We ran PET-MAD-S 1.6 (machine-learned potential) on Si₃Ge₂C₃ in #35 ((001) biaxial strain, ε = +1.5%) and found that its volume per atom is 13.6 A^3/atom.
We ran MACE-MPA-0 (machine-learned potential) on CoNi₃Si₈ in #221 ((001) biaxial strain, ε = -1.5%) and found that its volume per atom is 13.1 A^3/atom.
When CrTaC₂ in #166 is calculated with PBE, the magnetization M is 0.45 Bohr magnetons per atom.
When ordered W₀.₅Mo₀.₅S₁.₅Te₀.₅ in #44 (-2.25% (010) biaxial strain, out-of-plane dimension fixed) is calculated with PBE+D3(BJ), the avg. NN distance rNN is 2.441 Å, the shortest Mo–X distance (X in the first shell) is 2.389 Å and the longest Mo bond length in the first coordination shell is 2.403 Å.
When MgCuPCl in P4/mmm is calculated with PBE, the DOS near EF (about ±0.2 eV) is 0.682 states/eV per atom and the mean magnitude of the group velocity on the Fermi surface is 3.719 10⁵ m/s.
We ran PET-OMat-S (machine-learned potential) on InScMn₂O₆ in #164 ((0001) biaxial strain, ε = -1.2%) and found that its energy difference ΔE with respect to the unstrained lattice is 2.922 meV atom⁻¹ and its half-trace of the in-plane stress tensor (compression negative) is -3.347 GPa.
We ran r2SCAN on SnSi₁₁ in #8 (P = 8 GPa) and found that its longest Sn bond length in the first coordination shell is 2.497 Å and its dilatation ΔV/V is -8.313 %.
When beta-Si₃N₄ in #176 ([11̄00], [112̄0] shear strain component = +4.5%) is calculated with GFN1-xTB (tight binding), the theoretical E_gap is 4.83 eV. Experimentally, unstrained Si3N4 (amorphous) has a band gap of 5.0 eV (298 K).
When Ba₂PbGeF₁₂ in #12 (uniaxial [010] strain of -4.5%) is calculated with PBEsol, the longest Ge bond length in the first coordination shell is 1.820 Å and the average transverse strain is 2.206 %.
When Pb₂Hg₃Se₅ in #119 is calculated with LDA, the ΔHf is -0.18 eV atom⁻¹.
We ran HSE06@PBE on AsI₃ in #173 and found that its theoretical E_gap is 2.73 eV. In experiments on AsI3 (R-3), the band gap is 2.08 eV (293 K, indirect, optical absorption).
When an atomically thin sheet of ZnO is calculated with rigid-ion Morse (force field), the mean 2D Young's modulus is 118.4 N/m.
We ran EAM (force field) on CoNi₃ in #65 and found that its volume per atom is 11.0 A^3/atom.
When an atomically thin sheet of ordered Mo₀.₅W₀.₅STe is calculated with r2SCAN+rVV10 (remark: doubtful), the electron affinity χ is 3.22 eV.
When CdI2-type HfSe₂ is calculated with GW (G0W0 from PBE), the theoretical minimum direct energy gap is 2.116 eV. In the lab, it shows a smallest direct gap of 2.02 eV (1T, reflectivity).
We ran vdW-DF-cx on ordered Ta₀.₂₅Nb₀.₇₅Si₀.₇₅Ge₀.₂₅ in #6 (remark: doubtful: the cells may differ in a second way, such as a distortion that only some of them made, so their differences needn't come from the stated change) and found that its DOS near EF (about ±0.2 eV) is 0.473 states/eV per atom.
We ran LDA on MnPbCl6 in R3 (on the lattice of MnGeCl6) and found that its magnetization M is 0.37 Bohr magnetons per atom.
We ran PET-OMat-S (machine-learned potential) on MgSnN₂ in #156 (lattice fixed to that of MgGeN₂) and found that its isotropic shear modulus μ (Hill approximation) is 50.24 GPa, its Hill-averaged Young's modulus is 139.9 GPa, its single-crystal elastic constant C11 is 311.5 GPa, its single-crystal elastic constant C12 is 196.6 GPa, its single-crystal elastic constant C13 is 157.5 GPa and its single-crystal elastic constant C33 is 314.7 GPa.
When La₂CrVO₆ in #123 is calculated with PBE, the volume per atom is 11.9 A^3/atom.
When YSc2In2N5 in R-3m (-1% uniaxial strain along [1-100]) is calculated with PBEsol, the volume per atom is 12.3 A^3/atom.
When Mg₂AsCl in #156 ((0001) biaxial strain, ε = +2.4%) is calculated with PBEsol, the cell length a is 4.129 Å, the c lattice constant is 6.414 Å, the density is 2.788 g/cm3, the avg. NN distance rNN is 2.547 Å, the shortest As–X distance (X in the first shell) is 2.620 Å and the longest As bond length in the first coordination shell is 2.712 Å.
When an atomically thin sheet of CdI₂ is calculated with r2SCAN, the ionization potential is 6.70 eV.
We ran r2SCAN+rVV10 on ordered WS₀.₇₅Se₀.₅Te₀.₇₅ in #6 ((001) biaxial strain, ε = +1.5%) and found that its energy difference ΔE with respect to the unstrained lattice is 6.716 meV atom⁻¹ and its half-trace of the in-plane stress tensor (compression negative) is 3.092 GPa.
We ran HSE06@PBE on ordered Rb₂Zn₀.₅Hg₀.₅Cl₄ in #6 (lattice fixed to that of Cs₄ZnHgCl₈) and found that its theoretical minimum direct energy gap is 4.438 eV.